Simulation summary

1. Rb (Im-3m): optB86b-vdW atomic volume 84.7 Å3/atom [lab value: volume = 88.56 Å³/atom (90 K, diffraction)]